Calculations on tetragonal KAgMg2F6 (space group #123) with DFT-HSE06 yield a theoretical energy band gap of 5.30 eV. With r²SCAN+rVV10, we obtain for Y2CoRuI (space group P63mc) (remark: the magnetic order is undecided) a largest atomic magnetic moment of 1.36 μB, a saturation magnetisation μ_0M_s of 0.19 T, an absolute spin polarisation at the Fermi level of 36 % and a min(E_non-FM) − E_FM of 4 meV per magnetic atom. With DFT-r2SCAN, we obtain for orthorhombic HfMnB4 (space group #65) an atomic volume of 8.7 Å³ per atom. Calculations on CaMgIn6 (space group Fm-3m) (wavelength: 532, thickness: 10) with DFT-PBEsol yield a plasma energy (minimum over polarisation directions) of 7.53 eV, a reflectance at 532 nm of 86 %, a localized surface plasmon resonance quality factor −ε_1/ε_2 at 532 nm of 2.43, a lightness L* of 94, an a* value of 0.00 and a CIELAB b* of 3. Calculations on InAlSb2 (space group R3m) with r²SCAN+rVV10 yield an enthalpy of formation of -0.20 eV/atom. Calculations on monoclinic CsCoTiO4 (space group #11) with r²SCAN+rVV10 yield a theoretical energy band gap of 1.55 eV. As measured, Y3Au2 (P4/mbm) has a volume of 25.38 Å³/atom (293 K, diffraction). With DFT-r2SCAN, we obtain for tetragonal Y3Au2 (space group #127) an atomic volume of 25.3 Å³ per atom. In experiments on ZnSb (Pbca), the volume is 24.41 Å³/atom (diffraction). With DFT-r2SCAN, we obtain for orthorhombic ZnSb (space group #61) an atomic volume of 24.4 Å³ per atom.